Formula  Symmetry  Case  Theory  Result  experiment
Mo<sub>2</sub>SeTe<sub>3</sub>  -  isolated sheet  HSE06@PBE  theoretical band gap 1.7 eV  -
NaY<sub>2</sub>CuS<sub>4</sub>  #63  -  PBEsol  density 3.900 g/cm³; mean distance to the nearest neighbour 2.530 Å; lattice constant a 3.854 Å; lattice constant b 12.88 Å; lattice constant c 13.47 Å; mean distance from the Na site to its 6 nearest neighbours 2.997 Å  -
FeNiB<sub>2</sub>  #8  -  MACE-MPA-0 (machine-learned potential)  volume 8 Å³ per atom  -
8H-zinc(II) sulfide  -  -0.5% equibiaxial strain in (10-10)  PBE  lattice constant c 25.01 Å; density 4.044 g/cm³; mean distance to the nearest neighbour 2.349 Å; shortest distance from S to its first shell of neighbours 2.348 Å; longest distance from S to its first shell of neighbours 2.355 Å; strain normal to the (10-10) plane 0.395 %  unstrained ZnS (8H, P63mc): a = 3.82, c = 24.96 Å; unstrained ZnS (phase not stated): density = 4 g/cm³ (pigment)
PdNiGe<sub>2</sub>  #31  -1.2% equibiaxial strain in (001)  PBEsol  density of states within about 0.2 eV of the Fermi level 0.319 states/eV per atom; energy relative to the unstrained cell 2.823 meV/atom; mean in-plane stress, positive in tension -2.500 GPa  -
PbCl<sub>2</sub> (lead dichloride)  #225  -  PBE  volume 29 Å³ per atom  PbCl2 (Pnma): volume = 25.91 Å³/atom (diffraction)
AuAg2In  Fm-3m  at 12 GPa  WC  volume 17 Å³ per atom  -
Sb<sub>2</sub>S<sub>3</sub> (antimony(III) sulfide)  -  isolated sheet, biaxial in-plane strain ε = -1%  PBE  mean distance to the nearest neighbour 2.497 Å; height between the outermost atoms 6.848 Å; shortest distance from Sb to its first shell of neighbours 2.469 Å; longest distance from Sb to its first shell of neighbours 2.857 Å  -